DFT results

crystal  symmetry  functional  result  experiment
marcasite-type NiSe2  Pnnm  r2SCAN+rVV10  formation energy from the elements -0.3 eV/atom  NiSe2 (Pa-3): formation enthalpy = -109 kJ/mol, or -0.376 eV per atom (give or take 0.044, at 298 K)
KGe3P3  Pnma  r2SCAN+rVV10  computed band gap 1.4 eV  -